Computed values

PBE+D3(BJ) run on gray selenium (Se) finished: theoretical density = 5.417 g/cm3, average nearest-neighbor distance = 2.445 Å, unit cell dimension a = 4.042 Å, lattice parameter c = 5.133 Å, shortest interatomic distance involving Se = 2.445 Å; vs expt.: density 4.82 g/cm³ (grey, 293 K), a = 4.368, c = 4.958 Å (trigonal chain structure, x-ray diffraction)
LDA run on Na2MnF4 (I4/mmm) finished: magnetic moment = 0.00 μB per atom
PBE run on orthorhombic Zr₂Cr₃Fe (#38) finished: magnetic moment = 0.13 μB per atom
MACE-MPA-0 (machine-learned potential) run on Co6TiSiGe5 (P6mm), +1.5% uniaxial strain along [0001] finished: volume = 13.0 Å3/atom
PBE run on rhombohedral ZrTaCN (#160), +4.5% biaxial strain in the (0001) plane, other dimensions held finished: average nearest-neighbor distance = 2.307 Å, shortest Zr–X distance (X in the first shell) = 2.359 Å, distance from Zr to its farthest first-shell neighbor = 2.411 Å
PBE+D3 run on GaAl2N3 (P3m1), +1% uniaxial strain along [0001] finished: electron effective mass m* = 0.25 m_e
PBE+D3(BJ) run on trigonal Mo₂Se₃Te (#156), -1% biaxial strain in the (0001) plane finished: volume = 20.4 Å3/atom
PBE run on trigonal Cd₂MnS₂Se (#156), on the lattice of Cd2ZnS2Se finished: magnetic moment = 0.83 μB per atom
PBEsol run on tetragonal TiNb₃Co₈ (#115) finished: formation energy from the elements = -0.24 eV atom⁻¹
PBEsol run on rhombohedral Li₂TaAsO₆ (#148), on the lattice of Li2TaNbO6 finished: average nearest-neighbor distance = 1.937 Å, mean bond length between the As site and its 6 nearest neighbours = 1.876 Å
PBEsol run on trigonal Sc₂InGaO₆ (#164) finished: unit cell dimension a = 3.368 Å, lattice parameter c = 12.40 Å, theoretical density = 5.049 g/cm3, average nearest-neighbor distance = 2.062 Å, shortest Ga–X distance (X in the first shell) = 2.142 Å, distance from Ga to its farthest first-shell neighbor = 2.142 Å
r2SCAN run on cubic thallium (#229) finished: volume = 29.7 Å3/atom; vs expt.: volume 29.25 Å³/atom (diffraction)
MACE-MPA-0 (machine-learned potential) run on V3O4 (Fd-3m) finished: min. optical phonon freq. at Γ (imag. as negative) = -62.07 cm^-1
LDA run on orthorhombic As₄S₃Te₃ (#71) finished: mean density of states in a window of roughly ±0.2 eV centred on E_F = 0.500 states/eV per atom
PBE run on tetragonal InGaN₂ (#123), on the lattice of InScN2 finished: elastic stiffness coefficient c33 = 175.3 GPa, elastic stiffness coefficient c44 = 122.8 GPa
GLLB-SC run on Ruddlesden-Popper strontium orthostannate (#139), +1% biaxial strain in the (001) plane finished: hole effective mass (harmonic mean over directions) = 1.744 m_e
r2SCAN run on cubic cadmium (#229) finished: mean density of states in a window of roughly ±0.2 eV centred on E_F = 0.389 states/eV per atom
PBEsol run on tetragonal mercury telluride (#119) (remark: doubtful: the k-mesh, or the interpolation on it, may be too coarse) finished: unit cell dimension a = 5.886 Å, lattice parameter c = 3.079 Å, average nearest-neighbor distance = 3.042 Å
GLLB-SC run on monoclinic HZO (#7), -1.5% biaxial strain in the (001) plane, other dimensions held finished: electron effective mass m* = 2.28 m_e
PET-OMAD-S (machine-learned potential) run on trigonal GaInBN₃ (#156) finished: formation energy from the elements = -0.15 eV atom⁻¹
PBE run on orthorhombic NbTi₃O₈ (#25), -2.4% biaxial strain in the (010) plane (remark: doubtful) finished: mean density of states in a window of roughly ±0.4 eV centred on E_F = 0.334 states/eV per atom
B3LYP+D3(BJ) run on monoclinic Y₆ScAlN₈ (#12) finished: calculated band gap = 1.64 eV
LDA run on Pb6S3SeTe2 (P3m1) finished: hole effective mass (harmonic mean over directions) = 0.270 m_e
PBE run on monoclinic Zr₄S₅TeSe₂ (#8) (remark: doubtful: it includes the strain energy of another functional's geometry) finished: formation energy from the elements = -1.39 eV atom⁻¹